First-principles data

Q: What does MACE-MPA-0 (machine-learned potential) give for Ba$_{2}$SrLa$_{4}$O$_{9}$ (#146)?
A: The θ$_{D}$ from elastic constants is 281.1 K.

Task: estimate the PET-OMat-S (machine-learned potential) result for FeCN2 (R-3m).
Answer: E$_{form}$ 0.19 eV/atom

Task: estimate the TM result for Ga$_{4}$AlPAs$_{4}$ (#160) (remark: doubtful: it includes the strain energy of another functional's geometry).
Answer: E$_{form}$ -0.33 eV/atom

Q: What does HSE give for Ra$_{4}$TeSeF$_{4}$ (#65)?
A: The maximum phonon frequency at Γ (simulation cell) is 270.7 cm-1 and the energy of mixing ΔE$_{mix}$ (reference states: Ra$_{2}$TeF$_{2}$ and Ra$_{2}$SeF$_{2}$, both in space group I4/mmm) is 8.794 meV per atom.

Task: estimate the EV93 result for GaNbO4 (C2/m).
Answer: calculated direct gap E$_{g}$,dir 3.975 eV

Task: estimate the PET-OMat-S (machine-learned potential) result for BaScSb (#129).
Answer: maximum phonon frequency at Γ (simulation cell) 203.9 cm-1

Task: estimate the SevenNet-0 (machine-learned potential) result for CuSiAsTe (#160).
Answer: c$_{44}$ 8.47 GPa, Poisson's ratio from the Hill-averaged bulk and shear moduli 0.420, longitudinal sound speed in the polycrystalline material 3.683 km/s, aggregate shear-wave velocity V$_{S}$ 1.366 km/s and θ$_{D}$ from elastic constants 160.6 K

Task: estimate the LDA result for Mo5Ru (P4/mmm) (on the lattice of Ta5Ru).
Answer: density of states N(E) averaged over approximately E$_{F}$ ± 0.2 eV 1.130 states/eV per atom

Q: What does GGA-PBEsol give for sodium antimonite (#15)?
A: The CBM effective mass is 0.40 m_e.

Q: What does HSE give for Rb$_{2}$CuAgZn$_{2}$Se$_{4}$ (#12)?
A: The calculated band gap E$_{g}$ is 2.72 eV.

Task: estimate the PET-OMAD-S (machine-learned potential) result for Zr$_{3}$Ga (#223) (remark: without LO-TO splitting).
Answer: top zone-centre optical mode 205 cm-1

Task: estimate the GGA-PBEsol result for tetragonal barium tungstate (+1% biaxial strain in the (001) plane).
Answer: atomic volume 16.6 Å3/atom

Q: What does GGA-PBEsol give for MgZn$_{4}$Se$_{5}$ (#82)?
A: The atomic volume is 23.1 Å3/atom.

Q: What does GGA-PBEsol give for CaCd$_{2}$Sb$_{2}$ (#164) (at 2 GPa)?
A: The lowest optical phonon frequency at Γ (imaginary shown as negative) is 49.30 cm-1.

Q: What does GGA-PBEsol give for Ta$_{3}$MoSi$_{2}$C$_{2}$ (#156)?
A: The incompressibility is 241 GPa.

Q: What does MS2 give for CaCP$_{2}$ (#166)?
A: The E$_{form}$ is -0.03 eV/atom.

Q: What does GGA-PBEsol give for VCrPt$_{4}$ (#47)?
A: The net magnetization is 0.13 μ_B/atom.

Q: What does HSE give for CoIr$_{3}$Sb$_{4}$Te$_{4}$ (#146) (-2.4% biaxial strain in the (0001) plane)?
A: The calculated direct gap E$_{g}$,dir is 1.323 eV, the E(ε) − E(0) is 21.99 meV per atom and the average in-plane stress (tensile positive) is -7.159 GPa.

Task: estimate the HSE result for TaV (#129) (4 + 4 superlattice).
Answer: density of states N(E) averaged over approximately E$_{F}$ ± 0.4 eV 1.022 states/eV per atom

Task: estimate the LDA result for CuScGeS$_{4}$ (#82).
Answer: calculated direct gap E$_{g}$,dir 1.752 eV

Task: estimate the r²SCAN result for FePTe (#14) (remark: without LO-TO splitting).
Answer: top zone-centre optical mode 424 cm-1

Task: estimate the MS-B86bl result for BaSrHgAs$_{2}$ (#36).
Answer: direction-averaged hole mass m$_{h}$ (harmonic mean) 0.197 m_e

Task: estimate the PBEsol+SOC result for L12 Fe$_{3}$Ge.
Answer: net magnetization 1.56 μ_B/atom
In experiments on it, the saturation moment per atom is 1.65 μB (cubic).

Task: estimate the r²SCAN result for Ca3Ga3Si2TaO14 (P321).
Answer: lowest optical phonon frequency at Γ (imaginary shown as negative) 46.45 cm-1, mean electronic dielectric constant ε$_{∞}$ 3.275, long-wavelength refractive index n$_{∞}$ averaged over polarisation directions 1.810 and optical anisotropy Δn (n$_{e}$ − n$_{o}$) 0.068

Task: estimate the rVV10 result for HHgCl$_{3}$ (#2) (at 1.5 GPa).
Answer: atomic volume 22.4 Å3/atom

Task: estimate the r²SCAN result for CdSiAsN (I212121) (remark: doubtful: the cell and its end members may not have kept one structure).
Answer: energy of mixing ΔE$_{mix}$ (reference states: CdSiAs$_{2}$ and CdSiN$_{2}$, both in space group I$\bar{4}$2d) 187.2 meV per atom

Task: estimate the HSEsol result for double perovskite Cs2AgSbBr6 (Fm-3m).
Answer: calculated band gap E$_{g}$ 1.57 eV
Experiment gives it a band gap of 1.64 eV (double perovskite, indirect).

Task: estimate the GGA-PBEsol result for K$_{3}$VSe$_{4}$ (#217).
Answer: lowest optical phonon frequency at Γ (imaginary shown as negative) 60.12 cm-1 and optical anisotropy Δn (n$_{e}$ − n$_{o}$) 0.000

Task: estimate the MACE-MPA-0 (machine-learned potential) result for barium aluminum niobate (#225).
Answer: longitudinal sound speed in the polycrystalline material 6.735 km/s, aggregate shear-wave velocity V$_{S}$ 3.867 km/s and θ$_{D}$ from elastic constants 543.1 K

Task: estimate the r²SCAN result for NaAgZnSiTe$_{4}$ (#82).
Answer: density 4.853 g/cm3, mean nearest-neighbour distance 2.644 Å, lattice constant a 6.733 Å, c-axis lattice parameter 11.09 Å, average distance from Na to its 4 nearest neighbors 3.050 Å and average distance from Ag to its 4 nearest neighbors 2.832 Å

Task: estimate the evGW@r2SCAN result for Ag$_{2}$InGaTe$_{4}$ (#82) (at 4 GPa).
Answer: calculated band gap E$_{g}$ 1.42 eV
When AgGa0.5In0.5Te2 (alloy, I-42d) is measured, the band gap is 1.12 eV (film, 295 K, optical absorption edge).

Task: estimate the HSE result for Cd$_{2}$Zn$_{3}$S$_{2}$Se$_{3}$ (#160).
Answer: calculated band gap E$_{g}$ 1.75 eV